DFT results

PET-OMat-S+D3(BJ) (machine-learned potential) gives GaIn4BAs6 [Cm] a formation energy of 0.0 eV per atom.

rVV10 gives HfV3S3Se5 [P3m1] an elastic constant C13 of 15.89 GPa, an elastic constant C33 of 45.54 GPa, an elastic constant C44 of 13.29 GPa, a largest spin moment on one atom of 1.143 μB and a Poisson's ratio (Hill average) of 0.256.

WC predicts that the Hf-Ag-Au-Zn compound Hf3Ag2AuZn6 [Immm] (remark: doubtful: it includes the strain energy of another functional's geometry) has an energy of mixing from HfAgZn2 and HfAuZn2 in the Fm-3m structure of -0.347 meV/atom.

LDA gives Zr4SnC2Sb [P-6m2] (remark: doubtful: it includes the strain energy of another functional's geometry) a formation energy of -0.9 eV per atom.

MACE-MPA-0 (machine-learned potential) predicts that the V-Cu-Pd compound VCuPd2 [F222] has a volume of 14 Å³ per atom.

HSE06 gives ZrTi2Al2 [P4/mbm] a computed band gap of 0.0 eV.

r2SCAN+SOC predicts that NbRu7 [Cmm2] has a volume of 14 Å³ per atom.

PBEsol gives MgAg2SnS4 [P-42m] an elastic constant C13 of 54.56 GPa, an elastic constant C33 of 74.83 GPa, an elastic constant C44 of 22.05 GPa, a Poisson's ratio (Hill average) of 0.383, a longitudinal speed of sound in a polycrystal of 4.332 km/s and a transverse speed of sound in a polycrystal of 1.888 km/s.

PET-MAD-S 1.6 (machine-learned potential) predicts that barium silver arsenide (BaAg2As2) [P4/mmm] (remark: without LO-TO splitting) has a highest zone-center phonon of 150 cm⁻¹.

MS2 predicts that the Ag-In-Sn-Bi compound AgIn2SnBi [P3m1] has a computed band gap of 0.0 eV.

r2SCAN gives palladium platinum nickel silicide (PdPtNiSi3) [R3m] a formation energy of -0.4 eV per atom.

HSE06 gives Ni4SnSiO8 [F-43m] (pressure: 2 GPa) a computed band gap of 3.5 eV.

PBEsol+DMFT gives Mg2HfTiO6 [R3] (-0.75% uniaxial strain along [0001]) a largest lasting moment of a d shell in the paramagnet of 0.000 μB and a largest instantaneous moment of a d shell of 1.159 μB.

r2SCAN+rVV10 predicts that SnFBr [C2/m] has a lowest optical phonon at the zone centre (negative if imaginary) of 49.19 cm⁻¹.

HISS gives the Fe-Ir-Cd compound FeIr2Cd3 [P4/mmm] (remark: not the ground state) a lowest optical phonon at the zone centre (negative if imaginary) of 79.80 cm⁻¹.

PBEsol predicts that FrLiS [Cmcm] has a volume of 35 Å³ per atom.

AM05 predicts that the La-Sn compound La3Sn [Pm-3m] has a volume of 30 Å³ per atom. In the lab, it shows a volume of 33.65 Å³/atom (diffraction).

r2SCAN+rVV10 predicts that lead chromium iodide (PbCr2I6) [C2/m] has a formation energy of -0.9 eV per atom.

PET-OMat-S (machine-learned potential) predicts that the Hf-Fe-Co-Ga compound HfFeCoGa [F-43m] (remark: without LO-TO splitting) has a highest zone-center phonon of 237 cm⁻¹.

HSE06 gives the Ni-In compound Ni2In3 [P-3m1] (remark: without LO-TO splitting) a highest zone-center phonon of 208 cm⁻¹.

PBEsol predicts that magnesium cadmium mercury selenide (MgCd2HgSe4) [I-42m] (-1.2% biaxial strain parallel to (001)) (remark: without LO-TO splitting) has a highest zone-center phonon of 286 cm⁻¹.

HISS gives the Mg-Zr-Rh compound MgZr2Rh [P4mm] (pressure: 6 GPa) a lowest optical phonon at the zone centre (negative if imaginary) of 139.6 cm⁻¹.

LDA gives SnGe2C [R3m] (pressure: 2 GPa) a computed band gap of 0.0 eV.

PBEsol+DMFT gives CrNb2CN2 [Immm] (+3% biaxial strain parallel to (010)) a largest lasting moment of a d shell in the paramagnet of 2.376 μB and a largest instantaneous moment of a d shell of 2.824 μB.

PET-OMat-S (machine-learned potential) gives titanium zinc carbide (Ti3ZnC) [P63/mmc] (remark: without LO-TO splitting) a highest zone-center phonon of 779 cm⁻¹.

B3LYP gives SiGe [P3m1] (pressure: 4.5 GPa) a volume of 21 Å³ per atom.

r2SCAN+D3(BJ) gives Li2TeI3Br3 [Cm] a formation energy of -1.1 eV per atom.

PBEsol predicts that barium niobium rhodium arsenide (BaNbRhAs2) [I-4m2] has a resistivity times mean free path, ρλ (in the basal plane) of 29.29 10⁻¹⁶ Ω m², a resistivity times mean free path, ρλ (along c) of 49.59 10⁻¹⁶ Ω m², a Poisson's ratio (Hill average) of 0.367, a longitudinal speed of sound in a polycrystal of 3.825 km/s, a transverse speed of sound in a polycrystal of 1.751 km/s and an elastic Debye temperature of 209.9 K.

HSE06 predicts that BaAu2In2 [I4/mmm] has a density of states within about 0.2 eV of the Fermi level of 0.480 states/eV per atom.

HSE06 predicts that Y2O2ClBr [P4mm] (same cell size and shape as La2O2ClBr) has a computed smallest direct gap of 5.512 eV.

r2SCAN-L gives AlB3P2As2 [Cmm2] a formation energy of -0.1 eV per atom.

CHGNet 0.3.0 (machine-learned potential) predicts that Ti4Co7Ni [P2/m] has a volume of 12 Å³ per atom.